{"formula": "TiNb2O7", "sg": "P1", "xc": "HSE06, of the electrons alone, at long wavelengths", "birefringence": 0.032, "real part of the refractive index": 2.166, "lab value": "TiNb2O7 (alloy, C2/m): refractive index = 2.37 (at 589 nm, spectroscopic ellipsometry)"}
{"formula": "Ca7Si16O39", "sg": "P-3, no. 147", "xc": "r²SCAN, of the electrons alone, at long wavelengths", "birefringence": 0.095, "real part of the refractive index": 1.503}
{"formula": "VGaO4", "sg": "C2/m, no. 12", "xc": "r²SCAN+U, of the electrons alone, at long wavelengths", "birefringence": 0.048, "real part of the refractive index": 2.032}
{"formula": "orthorhombic LaYO3", "sg": "Pnma", "xc": "r²SCAN, of the electrons alone, at long wavelengths", "birefringence": 0.062, "real part of the refractive index": 2.061}
{"formula": "TiMnBa2O6", "sg": "Fm-3m, no. 225", "xc": "HSE06, on the structure from r²SCAN+U, of the electrons alone, at long wavelengths", "birefringence": 0.000, "real part of the refractive index": 2.519}
{"formula": "Ac2O3", "sg": "P-3m1, no. 164", "xc": "r²SCAN, of the electrons alone, at long wavelengths", "birefringence": 0.012, "real part of the refractive index": 2.046}
{"formula": "Na2Si2O5", "sg": "I41", "xc": "r²SCAN, of the electrons alone, at long wavelengths", "birefringence": 0.002, "real part of the refractive index": 1.495, "lab value": "Na2Si2O5 (orthorhombic, Pbcn): refractive index = 1.5 (at 589 nm, lower of two listed indices)"}
{"formula": "CuCaLiSiS4", "sg": "P2_1/c, no. 14", "xc": "r²SCAN, of the electrons alone, at long wavelengths", "birefringence": 0.060, "real part of the refractive index": 2.259}
{"formula": "Li13I17", "sg": "Fmm2, no. 42", "xc": "r²SCAN, of the electrons alone, at long wavelengths", "birefringence": 0.252, "real part of the refractive index": 2.009}
{"formula": "CaSr3B8O16", "sg": "Pba2, no. 32", "xc": "r²SCAN, of the electrons alone, at long wavelengths", "birefringence": 0.139, "real part of the refractive index": 1.632}
{"formula": "GeSi2O6", "sg": "C2/c, no. 15", "xc": "r²SCAN, of the electrons alone, at long wavelengths", "birefringence": 0.023, "real part of the refractive index": 1.595}
{"formula": "Au2AgNa3Se3", "sg": "Pnma, no. 62", "xc": "r²SCANh, of the electrons alone, at long wavelengths", "birefringence": 0.525, "real part of the refractive index": 2.255}
{"formula": "TiTaO3N", "sg": "P21", "xc": "r²SCANh, of the electrons alone, at long wavelengths", "birefringence": 0.223, "real part of the refractive index": 2.601}
{"formula": "ScLuLi2CO2", "sg": "P2_1/m, no. 11", "xc": "r²SCAN, of the electrons alone, at long wavelengths", "birefringence": 1.005, "real part of the refractive index": 2.834}
{"formula": "LaSbS3", "sg": "P2_1/c, no. 14", "xc": "r²SCANh, of the electrons alone, at long wavelengths", "birefringence": 0.331, "real part of the refractive index": 2.756}
{"formula": "BeB2S4", "sg": "I-4", "xc": "r²SCAN, of the electrons alone, at long wavelengths", "birefringence": 0.040, "real part of the refractive index": 2.459}